How well do first-principles methods describe Ba4OI6 (P63mc)?

Volume
- calculated, r2SCAN+rVV10: 39.27 Å³/atom
- measured: 38.89 Å³/atom (150 K, diffraction)